Pb₂Ni₂Te₅ in No. 164 was studied in r2SCAN+rVV10, where its density of states within about 0.2 eV of the Fermi energy equals 0.546 states/eV per atom.
FeSi-type chromium monosilicide was studied in PBE, where its density of states within about 0.2 eV of the Fermi energy equals 1.011 states/eV per atom, its spin polarisation in the vicinity of the Fermi level equals 11.60 % and its maximum atom-resolved spin moment equals 0.443 μ_B.
Within rSCAN, hcp Rh in P63/mmc is found to have a density of states within about 0.2 eV of the Fermi energy of 1.671 states/eV per atom and an average electron speed at the Fermi level of 3.835 10⁵ m/s.
Experimentally, unstrained Sr3Fe2O5 (Immm) has an ordered moment of 2.76 μB (for Fe, 1.4 K, neutron powder diffraction). Within LDA, Sr₃Fe₂O₅ in No. 71 (biaxial ε∥ = +1%, (001) plane) is found to have a density of states within about 0.2 eV of the Fermi energy of 0.503 states/eV per atom, a spin polarisation in the vicinity of the Fermi level of -71.27 % and a maximum atom-resolved spin moment of 2.324 μ_B.
VMnZn₆ in No. 123 (under biaxial strain of -2.4% in the (001) plane, other dimensions fixed) was studied in PBEsol, where its density of states within about 0.2 eV of the Fermi energy equals 0.411 states/eV per atom, its spin polarisation in the vicinity of the Fermi level equals 4.90 %, its maximum atom-resolved spin moment equals 2.159 μ_B, its energy relative to the unstrained structure equals 15.35 meV/atom and its half-trace of the in-plane stress tensor (compression negative) equals -7.481 GPa.
Within RPBE+U, HgBa₂CdO₄ in No. 123 is found to have a density of states within about 0.2 eV of the Fermi energy of 0.144 states/eV per atom.
Within r2SCAN, AlSn in No. 12 is found to have a density of states within about 0.2 eV of the Fermi energy of 0.506 states/eV per atom.
PbSi₄Ge₅ in No. 119 was studied in PBEsol (remark: doubtful), where its density of states within about 0.2 eV of the Fermi energy equals 0.082 states/eV per atom.